rhombohedral Cd₂Pb₂S₃Se (space group R3̄m) by LAK => theoretical lowest direct band-gap energy E_dir 1.645 eV
triclinic Bi₄O₇ (space group P1̄), biaxial ε∥ = +3%, (100) plane by DFT-HSE06 => theoretical lowest direct band-gap energy E_dir 2.492 eV; vs experiment: unstrained Bi4O7 (P-1): band gap = 1.89 eV (optical gap quoted from earlier work)
B8 magnesium telluride, biaxial ε∥ = +1.5%, (112̄0) plane by AM05 => theoretical lowest direct band-gap energy E_dir 1.866 eV; vs experiment: unstrained MgTe (F-43m): band gap = 3.5 eV (quoted in the Experimental column of Table 1)
tetragonal C₅Si₄Ti (space group I4̄) by DFT-HSE06 => theoretical lowest direct band-gap energy E_dir 2.729 eV
tetragonal tungstia (space group P4̄2₁m), biaxially strained by -2.25% in the (100) plane, cell otherwise fixed by TM (remark: doubtful: the cells may differ in a second way, such as a distortion that only some of them made, so their differences needn't come from the stated change) => theoretical lowest direct band-gap energy E_dir 1.871 eV; vs experiment: unstrained WO3 (P21/c): smallest direct gap = 3.5 eV (direct optical gap, photoelectrochemical)
rhombohedral AlGaSb₂ (space group R3m), biaxially strained by +2.4% in the (0001) plane, cell otherwise fixed by DFT-HSE06 => theoretical lowest direct band-gap energy E_dir 0.505 eV
trigonal As₂O₆Pb (space group P3̄1m), same cell size and shape as CdAs₂O₆ by DFT-PBEsol (remark: doubtful) => theoretical lowest direct band-gap energy E_dir 2.278 eV
orthorhombic Al₂AsP (space group Pmc2₁), under uniaxial strain of +1.5% in the [100] direction, other dimensions fixed by DFT-HSE06 => theoretical lowest direct band-gap energy E_dir 2.370 eV
CsRbLu2O4 (space group P-6m2) by HISS => theoretical lowest direct band-gap energy E_dir 5.319 eV
monoclinic O₆SnSr₂Ti (space group C2/m) by HISS => theoretical lowest direct band-gap energy E_dir 5.794 eV
monoclinic gallium germanium telluride (space group C2/m), +2.25% [100] uniaxial strain by DFT-HSE06 => theoretical lowest direct band-gap energy E_dir 0.643 eV
tetragonal CdCsF₄Tl (space group I4mm), same cell size and shape as CsMgTlF₄ by DD-r²SCANH+SOC => theoretical lowest direct band-gap energy E_dir 6.484 eV
tetragonal hafnium zirconate (space group P4̄2₁m) by DFT-r2SCAN => theoretical lowest direct band-gap energy E_dir 4.341 eV
Al4BAs3Sb2 (space group Cm), on the lattice of Ga4BAs3Sb2 by GW (G₀W₀@HSE06) => theoretical lowest direct band-gap energy E_dir 1.606 eV
ScAl2GaN4 (space group Pmm2) by rMS-RPBEl => theoretical lowest direct band-gap energy E_dir 2.859 eV
trigonal barium metaphosphate (space group P3̄1m), same cell size and shape as RaP₂O₆ by DSH => theoretical lowest direct band-gap energy E_dir 8.367 eV